K2BaMo2O8 (space group R-3m), -1% uniaxial strain along [1-100]
functional: DFT-PBEsol
V/N: 16.8 A^3/atom

ZnGeSb (space group P-3m1)
functional: HSE12s+SOC
V/N: 27.5 A^3/atom

1T-PtS2 (space group P-3m1), -3% biaxial strain in the (10-10) plane
functional: optB88-vdW
V/N: 18.3 A^3/atom
expt.: unstrained PtS2 (P-3m1): volume = 18.26 Å³/atom (diffraction)

NiHf2La (space group P4/mmm)
functional: DFT-HSE06
V/N: 21.7 A^3/atom

Zn6Ta2Sc (space group P6/mmm)
functional: TM
V/N: 15.3 A^3/atom

NbCuZn2 (space group Cmmm)
functional: DFT-HSE06
V/N: 14.5 A^3/atom

GaAuSrBa (space group R3m)
functional: vdW-DF3-opt1
V/N: 35.7 A^3/atom

Zn2AgZr3 (space group P4/mmm), (001) in-plane biaxial strain of +1.6%
functional: PET-MAD-S 1.6 (machine-learned potential)
V/N: 18.9 A^3/atom